DFT results

| Formula | Symmetry | System | Functional | Remark | Result | measured |
|---|---|---|---|---|---|---|
| monoclinic P2W | - | - | rMS-RPBEl | - | volume 15 Å³/atom | volume 14.60 Å³/atom (diffraction) |
| Zn2Ni3In | R-3m | - | LDA | - | density of states within about 0.2 eV of the Fermi level 0.831 states/eV per atom | - |
| Sc3SiN | P4/mbm | - | r2SCAN | - | formation energy -1.3 eV/atom | - |
| Li2MgS4Sb | I-42m, no. 121 | - | PBEsol | without LO-TO splitting | highest zone-center phonon frequency 363 cm-1 | - |
| MoTi3Si4 | Pmm2 | - | r2SCAN | - | density of states within about 0.2 eV of the Fermi level 0.447 states/eV per atom | - |
| CaInAlGe2 | P3m1 | - | HSE06 | without LO-TO splitting | highest zone-center phonon frequency 278 cm-1 | - |
| MgSb2O6 | C2/m | - | r2SCAN+D3(BJ) | without LO-TO splitting | highest zone-center phonon frequency 822 cm-1 | - |
| Li2GeSe2Te | Imm2 | - | optB88-vdW | - | calculated smallest direct gap 1.184 eV | - |
| Al2As2In3P3 | R3m, no. 160 | under an applied pressure of 3 GPa | r2SCAN | - | calculated smallest direct gap 1.353 eV | - |
| InAl4P2As3 | R3m | - | MGGAC | - | hole mass (harmonic mean over directions) 0.368 m_e | - |
| Ag2BrCl3CsRb | Cm, no. 8 | - | r2SCAN | - | volume 32 Å³/atom | - |
| La-Sc-Cu compound LaScCu2 | P4/mmm, no. 123 | - | BEEF-vdW | - | formation energy -0.2 eV/atom | - |